Computed values

With MACE-MPA-0+D3(BJ) (machine-learned potential), we obtain for the magnesium cadmium zinc oxide Mg₃CdZn₂O₆ (P3m1, No. 156) a G_Hill of 37.06 GPa, a polycrystalline Young's modulus (Hill) of 100.7 GPa, an elastic stiffness c11 of 174.3 GPa, an elastic stiffness c12 of 101.0 GPa, an elastic stiffness c13 of 79.90 GPa and an elastic stiffness c33 of 201.6 GPa.
Calculations on ordered Mg₀.₁₂₅Zn₀.₈₇₅O (Cm, No. 8) (uniaxially strained by +1% along [100]) with PBE+D3(BJ) yield a calculated E_g of 1.19 eV.
With MACE-MPA-0 (machine-learned potential), we obtain for WSiO₄ (I4₁md, No. 109) a bulk modulus K of 211 GPa.
With HSE06@PBE, we obtain for SiGe₂N₄ (I4̄2d, No. 122) ((001) plane strained biaxially by -1.5%, remaining dimensions unchanged) a calculated smallest direct gap of 4.594 eV.
With PET-OMAD-S (machine-learned potential), we obtain for the aluminum tantalum oxide AlTaO₄ (C2/m, No. 12) (biaxially strained by -1.2% in the (001) plane) a V/N of 11.6 Å³ per atom. In the lab, unstrained AlTaO4 (C2/m) shows a volume of 11.73 Å³/atom (diffraction).
Calculations on ordered Ge₀.₇₅Si₀.₂₅O₂ (R3̄, No. 148) (uniaxially strained by -0.8% along [11̄00]) with PBEsol yield a V/N of 8.4 Å³ per atom.
With LDA, we obtain for the tin lead oxide Sn₇PbO₈ (Cm, No. 8) (remark: doubtful: it relaxed to a cell whose proportions differ from the given one's by over 8%) a calculated smallest direct gap of 1.014 eV.
With RPBE, we obtain for the cadmium bismuth chloride Cd₂BiCl (P6̄m2, No. 187) an E_form of -0.32 eV per atom.
Calculations on the sodium manganese arsenide Na₇MnAs₄ (P4̄2m, No. 111) (at a pressure of 1 GPa) with SevenNet-l3i5 (machine-learned potential) yield a V/N of 27.3 Å³ per atom.
Calculations on Mg4As2BrCl (P2/m) with HSE06@PBE (remark: doubtful: the cell's symmetry or starting geometry may have kept it from a lower structure) yield a calculated E_g of 1.33 eV.
With PW91, we obtain for the rubidium platinum palladium fluoride Rb₄PtPdF₁₂ (R3̄m, No. 166) (at a pressure of 6 GPa) a V/N of 15.2 Å³ per atom.
With PBE, we obtain for the titanium platinum cobalt silicide TiPt₂CoSi₄ (Pm, No. 6) a calculated E_g of 0.00 eV.
Calculations on Mg2LaTaN4 (I-4m2) with PBE (remark: doubtful: it includes the strain energy of another functional's geometry) yield an E_form of -1.15 eV per atom.
With LDA, we obtain for the vanadium molybdenum nitride VMoN₂ (P6₃/mmc, No. 194) (cell parameters taken from MnMoN₂) a mean nearest-neighbour (NN) spacing of 2.058 Å and a mean distance between the vanadium site and the 6 closest atoms of 2.044 Å.
Calculations on TiNi3 (Pm-3m) (on the lattice of FeNi3) with PBEsol yield a wavenumber of the lowest-lying optical phonon at the Brillouin zone centre (negative if imaginary) of 228.7 cm⁻¹.
With PBE0@PBE, we obtain for Na2SO (P31m) (-1% biaxial strain in the (0001) plane) a calculated smallest direct gap of 3.592 eV.
With revTPSS, we obtain for PdAg₂Sn intermetallic (Fm3̄m, No. 225) a V/N of 17.3 Å³ per atom.
Calculations on WTi3Si4 (Pmm2) with PET-OMAD-S (machine-learned potential) yield a G_Hill of 73.89 GPa and a polycrystalline Young's modulus (Hill) of 191.8 GPa.
Calculations on 2H-SiC (biaxially strained by -1% in the (0001) plane) with PET-OMAD-S (machine-learned potential) yield a V/N of 10.2 Å³ per atom. As measured, unstrained SiC (P63mc) has a volume of 10.34 Å³/atom (diffraction).
With PBEsol, we obtain for MgHgSnGeO6 (R3) a theoretical density of 7.451 g/cm³, a mean nearest-neighbour (NN) spacing of 1.981 Å, a length of lattice vector a of 5.259 Å, a c-axis lattice parameter of 14.30 Å and a mean distance between the mercury site and the 6 closest atoms of 2.411 Å.
Calculations on alpha-Cr₂O₃ (biaxially strained by +0.5% in the (0001) plane) with LAK yield a magnetic moment of 0.00 μB per atom.
With PET-OMat-S (machine-learned potential), we obtain for dhcp Co (P6₃/mmc, No. 194) a wavenumber of the lowest-lying optical phonon at the Brillouin zone centre (negative if imaginary) of 102.7 cm⁻¹.
Calculations on Sn2ZrTiO6 (Fm-3m) with LDA yield a V/N of 12.6 Å³ per atom.
With PBE, we obtain for ScY2AlO6 (P-6m2) (on the lattice of ScIn2AlO6) a G_Hill of 78.11 GPa, a polycrystalline Young's modulus (Hill) of 207.2 GPa, an elastic stiffness c11 of 308.0 GPa, an elastic stiffness c12 of 180.8 GPa and an elastic stiffness c13 of 134.8 GPa.
Calculations on FeVO4 (Cmmm) with LAK yield a magnetic moment of 0.34 μB per atom.
With PBEsol, we obtain for ordered Sc₀.₅In₀.₅N (R3̄m, No. 166) ((0001) plane strained biaxially by -3.6%, remaining dimensions unchanged) a wavenumber of the lowest-lying optical phonon at the Brillouin zone centre (negative if imaginary) of 155.8 cm⁻¹.
With SevenNet-l3i5 (machine-learned potential), we obtain for chalcopyrite CdSnAs₂ a bulk modulus K of 48 GPa.
Calculations on the indium aluminum phosphide In₅AlP₆ (P4̄m2, No. 115) (at a pressure of 6 GPa) with HSE06@PBE yield a calculated E_g of 2.05 eV.
Calculations on the sodium tin tungsten oxide Na₆SnWO₈ (P2, No. 3) (biaxially strained by +2.4% in the (001) plane) with PET-MAD-S 1.6 (machine-learned potential) yield an E(ε) − E(0) of 7.725 meV/atom and a mean biaxial stress (tension positive) of 4.054 GPa.
With PBE0@PBE, we obtain for ordered In₀.₅Al₀.₅Se (Cm, No. 8) (uniaxially strained by +2% along [100]) a calculated E_g of 2.06 eV.
With SevenNet-l3i5 (machine-learned potential), we obtain for Au₃InBi intermetallic (P2/m, No. 10) ((001) plane strained biaxially by -3%, remaining dimensions unchanged) an E(ε) − E(0) of 20.67 meV/atom and a mean biaxial stress (tension positive) of -5.154 GPa.
Calculations on BiSb₃Se₆ (R3m, No. 160) with PET-OMat-S+D3(BJ) (machine-learned potential) yield an E_form of -0.31 eV per atom.